Formula  Space group  Case  Method  Result  lab value
K5IO6  Cm, No. 8  species: O2, start: crystal  PBE  decomposition energy per O2 released 2.63 eV per molecule; weight fraction released as O2 in the first step 15.3 %  -
Mo3Si2N6  P-3m1, No. 164  -  r²SCAN  enthalpy of formation -0.87 eV atom⁻¹  -
Co2Si5O12  I-4  -  r2SCAN+U  calculated density 2.88 g/cm3; ΔE vs. competing phases 63 meV per atom  -
IrEuGe  I41md, No. 109  -  r²SCAN  largest atom-resolved magnetic moment 6.70 μB; μ0M 0.00 T; magnitude of the spin polarisation of the Fermi-level density of states 0.0 %; FM stabilisation energy against the most favourable competing order -9 meV per magnetic atom  -
V6NbHf2  I41/amd, No. 141  ISPIN = 1  PBE  calculated density 8.75 g/cm3; crystal binding energy relative to isolated atoms 5.78 eV atom⁻¹; Fermi-level density of states 2.21 per eV per atom  -
Rb2CdSnO4  I-4  -  r²SCAN  calculated density 4.99 g/cm3; ΔE vs. competing phases 47 meV per atom; crystal binding energy relative to isolated atoms 3.73 eV atom⁻¹  -
2H-cesium nickel trifluoride  -  -  r²SCAN  mean atomic volume 17.5 Å³ per atom  volume 17.60 Å³/atom (diffraction)
Tl2HgSnS4  I-42m  -  HSE06  theoretical Eg (direct) 1.60 eV  -
InCo2Sc  Fm-3m, No. 225  -  r²SCAN  bulk modulus B0 101 GPa  -
TlNbO4  P2/c  -  r2SCAN+rVV10  modulus of rigidity (G) 50 GPa; E-modulus 136 GPa  -
lead indium niobate (Pb2InNbO6)  R3, No. 146  -  r²SCAN  r2SCAN electronic dielectric constant 5.80  -
AgBS2  R3, No. 146  -  HSEsol  theoretical bandgap energy 2.95 eV  -
LaRbS2  R-3m, No. 166  -  r2SCAN+rVV10  mean atomic volume 30.4 Å³ per atom  volume 30.54 Å³/atom (293 K, diffraction)
NiCr4Sb5  C2, No. 5  -  r²SCAN  total magnetic moment per atom 0.00 μB/atom  -
cesium platinide (Cs2Pt)  Fm-3m, No. 225  -  PBE  enthalpy of formation -0.04 eV atom⁻¹  -
Co2ZnS4  C2/m, No. 12  -  r²SCAN  mean atomic volume 15.7 Å³ per atom  -